DFT results

At the PET-OMat-S (machine-learned potential) level, Au2AgGe in P-6m2 (remark: without LO-TO splitting) shows a highest zone-center phonon of 148 cm⁻¹. According to MACE-MPA-0 (machine-learned potential), MoP2V in #44 (remark: without LO-TO splitting) has a highest zone-center phonon of 338 cm⁻¹. According to DFT (PBEsol), scheelite O4SrW in #88 (+3.6% [001] uniaxial strain) (remark: without LO-TO splitting) has a highest zone-center phonon of 911 cm⁻¹. When unstrained O4SrW (I41/a) is measured, the highest zone-centre phonon is 921 cm⁻¹ (room-temperature Raman scattering). According to Stillinger-Weber (force field), HgSeTeZn in #160 (remark: without LO-TO splitting) has a highest zone-center phonon of 291 cm⁻¹. According to PET-OMat-S+D3(BJ) (machine-learned potential), a nanosheet of MoS4W (same cell size and shape as WMoSe4) (remark: without LO-TO splitting) has a highest zone-center phonon of 435 cm⁻¹. According to SevenNet-l3i5 (machine-learned potential), CsGaSeTe in #25 (remark: without LO-TO splitting) has a highest zone-center phonon of 213 cm⁻¹. According to DFT (PBE), 4H-CSi (+1.2% equibiaxial strain in (0001)) (remark: without LO-TO splitting) has a highest zone-center phonon of 883 cm⁻¹. Measurements on unstrained CSi (3-layer polytype, F-43m) find a highest zone-centre phonon of 795 cm⁻¹ (Raman). At the MACE-MPA-0 (machine-learned potential) level, NbSi4Ti in #139 (remark: without LO-TO splitting) shows a highest zone-center phonon of 365 cm⁻¹. According to PET-OMat-S (machine-learned potential), Ge2NbSc in #31 (remark: without LO-TO splitting) has a highest zone-center phonon of 271 cm⁻¹. At the DFT (PBEsol) level, CdMgS4Zn2 in #156 (+1.5% [0001] uniaxial strain) (remark: without LO-TO splitting) shows a highest zone-center phonon of 374 cm⁻¹. At the DFT (PBE) level, BrLi in #186 (same cell size and shape as LiCl) (remark: without LO-TO splitting) shows a highest zone-center phonon of 412 cm⁻¹. In the lab, BrLi (Fm-3m) shows a highest zone-centre phonon of 170 cm⁻¹ (film, far-infrared transmission). According to DFT (PBEsol), PbSb2O6-type CaO6Sb2 (remark: without LO-TO splitting) has a highest zone-center phonon of 648 cm⁻¹. At the MACE-MPA-0 (machine-learned potential) level, CaO6Pt2Sr in #187 (remark: without LO-TO splitting) shows a highest zone-center phonon of 611 cm⁻¹. At the PET-MAD-S 1.6 (machine-learned potential) level, CdPb4Se5 in #119 (remark: without LO-TO splitting) shows a highest zone-center phonon of 178 cm⁻¹. According to r2SCAN+D4, wurtzite AlN in P63mc (remark: without LO-TO splitting) has a highest zone-center phonon of 746 cm⁻¹. Measurements on AlN (F-43m) find a highest zone-centre phonon of 646 cm⁻¹ (film, infrared spectroscopic ellipsometry). At the PET-OMat-S (machine-learned potential) level, CoCu in #67 (remark: without LO-TO splitting) shows a highest zone-center phonon of 278 cm⁻¹.